{"compound": "Ga2Si2O7", "space_group": "Fd-3m", "system": "pressure: 6 GPa", "method": "GGA-PBEsol", "remark": "doubtful", "static dielectric constant": 72.1}
{"compound": "6H-ZnS", "method": "HSE06@PBE", "calculated band gap [eV]": 3.20, "measured": "band gap = 3.84 eV (6H)"}
{"compound": "Fe2Co3Pt3", "space_group": "P-4m2", "system": "on the lattice of Fe2Co3Ni3", "method": "LAK", "calculated band gap [eV]": 0.00}
{"compound": "ordered Mg0.5Zn0.5O", "space_group": "P3m1", "system": "+1% equibiaxial strain in (0001)", "method": "rigid-ion Morse (force field)", "energy relative to the unstrained cell [meV/atom]": 1.024, "mean in-plane stress, positive in tension [GPa]": 1.340}
{"compound": "wurtzite CdTe", "space_group": "P63mc", "method": "GGA-PBE", "remark": "without LO-TO splitting", "highest zone-center phonon frequency [cm-1]": 134, "measured": "CdTe (F-43m): highest zone-centre phonon = 141 cm⁻¹ (Raman scattering)"}
{"compound": "TaNbS5", "space_group": "I4mm", "method": "GGA-PBEsol", "volume [Å³/atom]": 33.6}
{"compound": "CdZnNb2S7", "space_group": "C2", "system": "+1.5% equibiaxial strain in (001)", "method": "optB88-vdW", "remark": "doubtful", "mean electron effective mass [m_e]": 1.23}
{"compound": "Na2MoO4", "space_group": "Fd-3m", "method": "PBEsol+U", "remark": "doubtful", "mean electron effective mass [m_e]": 4.61}
{"compound": "ordered Na0.5Li0.5Cl0.5Br0.5", "space_group": "R3m", "system": "uniaxial strain ∥ [0001]: -2.25%, transverse dimensions constant", "method": "GGA-PBE", "remark": "doubtful", "hole mass (harmonic mean over directions) [m_e]": 1.054}
{"compound": "InAlSe3", "space_group": "Cm", "method": "revPBE+D3(BJ)", "remark": "doubtful: it includes the strain energy of another functional's geometry", "formation energy [eV/atom]": -0.59}
{"compound": "Ta2Nb5VN8", "space_group": "P3m1", "system": "at 12 GPa", "method": "GGA-PBE", "volume [Å³/atom]": 12.3}
{"compound": "ScZn2Te3Cl", "space_group": "P-6m2", "method": "GGA-PBEsol", "density [g/cm³]": 6.061, "mean distance to the nearest neighbour [Å]": 2.738, "lattice constant a [Å]": 4.190, "lattice constant c [Å]": 10.71, "mean distance from the Cl site to its 3 nearest neighbours [Å]": 2.419}
{"compound": "CuAu-ordered Ga2AsSb", "space_group": "P-4m2", "system": "-1.2% biaxial strain in the (001) plane", "method": "r2SCAN meta-GGA", "volume [Å³/atom]": 25.4}
{"compound": "rhombohedral KNbO3", "space_group": "R3m", "system": "+2% uniaxial strain along [11-20]", "method": "HSE06@PBE", "calculated band gap [eV]": 3.91}
{"compound": "ordered Mg0.6Cd0.4O", "space_group": "Immm", "system": "+2% equibiaxial strain in (001)", "method": "DFT-LDA", "mean electron effective mass [m_e]": 0.24}
{"compound": "TiNb2N3", "space_group": "P-3m1", "method": "PET-OMAD-S (machine-learned potential)", "elastic constant C44 [GPa]": 188.8, "Poisson's ratio (Hill average)": 0.297, "longitudinal speed of sound in a polycrystal [km/s]": 7.883, "transverse speed of sound in a polycrystal [km/s]": 4.238, "elastic Debye temperature [K]": 651.6}
{"compound": "PtPdNi2Si4", "space_group": "Pm", "system": "-1.2% equibiaxial strain in (100)", "method": "PET-OMat-S (machine-learned potential)", "energy relative to the unstrained cell [meV/atom]": 2.687, "mean in-plane stress, positive in tension [GPa]": -2.615}
{"compound": "GaB4P5", "space_group": "Cm", "system": "+1.2% equibiaxial strain in (001)", "method": "PET-OMat-S (machine-learned potential)", "energy relative to the unstrained cell [meV/atom]": 3.452, "mean in-plane stress, positive in tension [GPa]": 3.424}
{"compound": "VWO5", "space_group": "Amm2", "method": "PBE+rVV10L", "density of states within about 0.2 eV of the Fermi level [states/eV per atom]": 0.349, "spin polarisation near the Fermi level [%]": 69.29, "largest spin moment on one atom [μB]": 0.752}
{"compound": "Hf2N2S", "space_group": "P-3m1", "method": "r2SCAN meta-GGA", "volume [Å³/atom]": 14.2}
{"compound": "WSSe", "space_group": "P3m1", "system": "+2.4% equibiaxial strain in (0001), other strain components zero", "method": "rev-vdW-DF2", "calculated band gap [eV]": 0.36, "measured": "WSSe (P3m1): optical gap = 1.89 eV (film, 1 layer, 4 K, reflectance contrast and photoluminescence)"}
{"compound": "SrHCl", "space_group": "P4/nmm", "method": "GGA-PBE", "volume [Å³/atom]": 19.9, "measured": "volume = 19.55 Å³/atom (diffraction)"}
{"compound": "Ba2AlTaO6", "space_group": "Fm-3m", "method": "MACE-MPA-0 (machine-learned potential)", "formation energy [eV/atom]": -3.14}
{"compound": "PbZrO3", "space_group": "P4mm", "system": "-1.5% equibiaxial strain in (100)", "method": "GGA-PBE", "volume [Å³/atom]": 14.7, "measured": "unstrained PbZrO3 (Pbam): volume = 14.27 Å³/atom (100 K, diffraction)"}
{"compound": "LiFeS2O8", "space_group": "C2/m", "system": "pressure: 2 GPa", "method": "GGA-PBEsol", "remark": "doubtful", "calculated band gap [eV]": 0.62}
{"compound": "Al2AsSb", "space_group": "R3m", "system": "+2% uniaxial strain along [11-20]", "method": "GGA-PBE", "energy relative to the unstrained cell [meV/atom]": 2.738, "uniaxial stress, positive in tension [GPa]": 1.642}
{"compound": "InGa4N5", "space_group": "I-4m2", "method": "revPBE", "volume [Å³/atom]": 12.8}
{"compound": "Sc4In3N7", "space_group": "C2/m", "method": "GGA-PBEsol", "remark": "doubtful", "hole mass (harmonic mean over directions) [m_e]": 0.682}
{"compound": "ordered Mg0.5Cd0.5Te", "space_group": "I-42d", "method": "GGA-PBEsol", "formation energy [eV/atom]": -0.60}
{"compound": "trigonal Te", "space_group": "P3_121", "method": "SevenNet-l3i5 (machine-learned potential)", "volume [Å³/atom]": 35.4, "measured": "volume = 33.77 Å³/atom (diffraction)"}
{"compound": "Ca2FeSbO6", "space_group": "P4/mmm", "method": "LAK", "density of states within about 0.2 eV of the Fermi level [states/eV per atom]": 0.080, "spin polarisation near the Fermi level [%]": -52.60, "largest spin moment on one atom [μB]": 4.123}
{"compound": "ordered Sc0.5Al0.5N", "space_group": "P4/mmm", "method": "GGA-PBEsol", "formation energy [eV/atom]": -1.56}